DFT results

PBEsol gives CsClI6 in R-3m a volume of 44 A^3/atom.
PET-OMat-S+D3(BJ) (machine-learned potential) predicts that CsBrF6 in R-3m (+0.75% biaxial strain in the (11-20) plane) has a volume of 19 A^3/atom. Experimentally, unstrained CsBrF6 (R-3) has a volume of 17.48 Å³/atom (diffraction).
LDA predicts that GaKS₃SeSn in P1, triclinic has a frequency of the lowest Γ-point optical mode (negative values denote imaginary frequencies) of 61.99 cm⁻¹.
r2SCAN predicts that kesterite-type CZTSe ((001) plane strained biaxially by +2%) has a relative change in the (001) interplanar spacing of -2.487 %.
PET-OMat-S (machine-learned potential) predicts that As₃Ga₇N₂P₂ in R3m, rhombohedral ((0001) plane strained biaxially by +1.5%) (remark: without LO-TO splitting) has a highest phonon wavenumber at q = 0 (without LO–TO splitting) of 559 cm⁻¹.
rev-vdW-DF2 gives niobium digermanide (NbGe₂) in I4/mmm, tetragonal a frequency of the lowest Γ-point optical mode (negative values denote imaginary frequencies) of 155.1 cm⁻¹.
rSCAN gives PtCdAgZn in P4mm (on the lattice of PtAuAgZn) a calculated energy band gap of 0.0 eV.
r2SCAN predicts that ZnLa3O in Pm-3m has a volume of 25 A^3/atom.
MEAM (force field) predicts that B2 CoFe in Pm3̄m, cubic (+2.4% equibiaxial strain in (110), other strain components zero) has an energy difference ΔE with respect to the unstrained lattice of 19.86 meV/atom and a ⟨σ∥⟩ (tension positive) of 10.61 GPa.
PBEsol+DMFT predicts that C16 NiZr2 in I4/mcm has a largest long-lived d-shell local moment in the paramagnetic state of 0.043 μ_B, an instantaneous d-shell moment (maximum over sites) of 1.038 μ_B and a quasiparticle mass renormalisation of 1.048.
SCAN gives N₃Nb₂Ti in P6₃/mmc, hexagonal an electronic density of states near the Fermi level (within about 0.4 eV) of 0.361 states/eV per atom.
PET-MAD-S 1.6 (machine-learned potential) predicts that Al₄Ga₃P₆Sb in R3m, rhombohedral has a C44 of 38.65 GPa, a Voigt-Reuss-Hill Poisson ratio ν_VRH of 0.258, an empirically estimated Vickers hardness of 6.503 GPa, a speed of sound (longitudinal, polycrystalline) of 6.192 km/s, a polycrystalline shear wave velocity of 3.535 km/s and an elastic Debye temperature θD of 420.6 K.
r²SCAN+D3(BJ) predicts that HfZrPtTe6 in P3m1 has a volume of 29 A^3/atom.
PBEsol predicts that Hf3Sn in Pm-3m (on the lattice of Ti3Sn) has a frequency of the lowest Γ-point optical mode (negative values denote imaginary frequencies) of 156.5 cm⁻¹.
SCAN gives CHf₂N₂Zr in I4/mmm, tetragonal an E_form of -1.7 eV/atom.
HSE06 predicts that ordered Hf₀.₂₅Ti₀.₇₅P in Pm3̄m, cubic has an incompressibility of 148 GPa.
MS-PBEl predicts that SrAuP in P-6m2 has a volume of 24 A^3/atom.
AK13 gives CdO₃Pb in R3̄, rhombohedral a hole effective mass (harmonic mean over directions) of 2.018 m_e.
HSE06 predicts that Pd₄W in I4/mmm, tetragonal has a frequency of the lowest Γ-point optical mode (negative values denote imaginary frequencies) of 78.15 cm⁻¹.
MACE-MPA-0 (machine-learned potential) predicts that BaBiO₆Pt in P312, trigonal has an incompressibility of 73 GPa.
PET-OMat-S (machine-learned potential) predicts that HP-clinoenstatite magnesium metasilicate ((001) plane strained biaxially by -2.25%) has an energy difference ΔE with respect to the unstrained lattice of 6.808 meV/atom and a ⟨σ∥⟩ (tension positive) of -4.977 GPa.
LDA gives Al₃IrNiZnZr₃ in P6̄, hexagonal an electronic density of states near the Fermi level (within about 0.2 eV) of 0.406 states/eV per atom.
HSEsol predicts that zincblende Si₀.₅Ge₀.₅ (under uniaxial strain of +1% in the [110] direction) has a calculated direct gap Eg,dir of 2.396 eV.
HSE06 predicts that Ag₂Ca in Imma, orthorhombic ((010) plane strained biaxially by +1.5%) has an electronic density of states near the Fermi level (within about 0.2 eV) of 0.327 states/eV per atom, an energy difference ΔE with respect to the unstrained lattice of 3.728 meV/atom and a ⟨σ∥⟩ (tension positive) of 1.560 GPa.
PBEsol gives 3R beta-CuCNS in R3m (+1% uniaxial strain along [11-20]) an energy difference ΔE with respect to the unstrained lattice of 0.209 meV/atom and a σ_uniaxial (tensile > 0) of 0.396 GPa.
WC predicts that Co₂GeMn in Fm3̄m, cubic (under uniaxial strain of +1.6% in the [111] direction) has a magnetization M of 1.3 Bohr magnetons per atom. Experiment gives unstrained Co2GeMn (Fm-3m) a saturation moment per atom of 1.27 μB (magnetisation measurement).
PBEsol predicts that chalcopyrite magnesium silicon phosphide in I4̄2d, tetragonal (under +2.25% shear between [100] and [001]) has a calculated energy band gap of 1.1 eV. Experiment gives unstrained MgSiP2 (chalcopyrite, I-42d) a band gap of 2.34 eV (UV-vis-NIR transmittance).
PET-OMAD-S (machine-learned potential) predicts that CHf₃N₃Ti in Pm3̄m, cubic has a speed of sound (longitudinal, polycrystalline) of 6.274 km/s, a polycrystalline shear wave velocity of 3.729 km/s and an elastic Debye temperature θD of 550.1 K.
LDA gives CdHgSe₃TeZn₂ in Cm, monoclinic a calculated energy band gap of 0.0 eV.
HISS predicts that AgPt₃ in I4/mmm, tetragonal has an electronic density of states near the Fermi level (within about 0.2 eV) of 0.840 states/eV per atom and a mean carrier speed at the Fermi energy of 4.070 10⁵ m/s.
PBEsol predicts that ZrIrCoAl in F-43m (+1.2% biaxial strain in the (001) plane) has an electronic density of states near the Fermi level (within about 0.2 eV) of 0.384 states/eV per atom, a mean carrier speed at the Fermi energy of 3.588 10⁵ m/s, a spin polarization near the Fermi level of 57.73 %, a maximum atom-resolved spin moment of 0.955 μ_B, an energy difference ΔE with respect to the unstrained lattice of 3.373 meV/atom and a ⟨σ∥⟩ (tension positive) of 2.950 GPa.
PBEsol predicts that CrFe₄Ni in F4̄3m, cubic (remark: doubtful) has a volume of 11 A^3/atom.